Calculations on a (010)-oriented diplatinum silicide surface [Pnma] (7.3 Å film) with GGA-PBEsol yield a calculated bandgap of 0.00 eV.
Calculations on a (001)-oriented silicon surface [C2/m] (11.1 Å film, hydrogen-capped) with HSE06@PBE yield a calculated bandgap of 1.79 eV. Experimentally, bulk Si (phase not stated) has a band gap of 1.17 eV (minimum gap).
With HSE06@PBE, we obtain for lithium tantalum niobium oxide (Li2TaNbO6) [R3] a calculated bandgap of 5.44 eV.
With GGA-PBEsol, we obtain for a (0001)-oriented D019 WCo3 surface (8.1 Å film) a calculated bandgap of 0.00 eV.
Calculations on LiGaS2 [R3m] with HSEsol yield a calculated bandgap of 1.67 eV. In the lab, LiGaS2 (Pna21) shows an optical gap of 4.02 eV (at 80 K, from a Tauc plot of absorption, on a single crystal).
With HSE, we obtain for I-gold(I) bromide [I41/amd] a calculated bandgap of 2.57 eV.
With GGA-PBE, we obtain for a (100) slab of CoNiAl2 intermetallic [P21] (9.2 Å film) a calculated bandgap of 0.00 eV.
Calculations on Cd2Zn8Te5SSe4 [Pm] with HSE06@PBE yield a calculated bandgap of 1.42 eV.
Calculations on the (11-20) surface of TiSiC2 [P3m1] (8.0 Å film) with r²SCAN yield a calculated bandgap of 0.88 eV.
With HSE06@PBE, we obtain for α-quartz SiO2 [P3221] a calculated bandgap of 7.67 eV. As measured, SiO2 (P3221) has a band gap of 9.0 eV (quartz, approximate).
With GGA-PBE, we obtain for Sc2Pb intermetallic [P63/mmc] a calculated bandgap of 0.00 eV.
With PBE+rVV10L, we obtain for a (010) slab of lead tin selenide (Pb5SnSe6) [C2/m] (12.9 Å film) a calculated bandgap of 0.54 eV.
With optB88-vdW, we obtain for a (110)-oriented face-centered cubic titanium surface (22.9 Å film) a calculated bandgap of 0.00 eV. Measurements on bulk Ti (P63/mmc) find a band gap of 0 eV (a metal, no gap).
With GGA-PBE, we obtain for N-phase sodium niobate a calculated bandgap of 2.77 eV. As measured, NaNbO3 (Pbcm) has a band gap of 3.28 eV (approximate).
Calculations on a (10-10) slab of potassium silver bromide (KAgBr2) [P-3m1] (14.7 Å film) with HSE06@PBE yield a calculated bandgap of 3.35 eV.
With optB88-vdW, we obtain for a (010)-oriented ordered ZrSi0.5Ge0.5 surface [Pmn21] (14.0 Å film) a calculated bandgap of 0.00 eV.
With GGA-PBE, we obtain for the (11-20) surface of GaAlNAs [P3m1] (7.0 Å film) a calculated bandgap of 0.95 eV.
Calculations on a (11-20) slab of Co2Pd intermetallic [P-3m1] (3.9 Å film) with GGA-PBE yield a calculated bandgap of 0.00 eV.
With PBE+D3(BJ), we obtain for an atomically thin sheet of BiSbTe3 [R3m] (3 layers) a calculated bandgap of 0.34 eV.
With HSE06+D4, we obtain for beryllium aluminum gallium oxide (BeAlGaO4) [P21/m] a calculated bandgap of 5.13 eV.
With HSE06@PBE, we obtain for a sheet of PbSnO2 [P21/m] (2 layers) a calculated bandgap of 2.10 eV.
With r²SCAN, we obtain for a (100) slab of copper arsenide (Cu2As) [P4/nmm] (3.8 Å film) a calculated bandgap of 0.00 eV.
Calculations on the (010) surface of LaTaO4 [P2/c] (11.3 Å film) with HSE06@PBE yield a calculated bandgap of 5.99 eV.
Calculations on Zn5SSe3Te [Imm2] with GGA-PBE yield a calculated bandgap of 1.34 eV.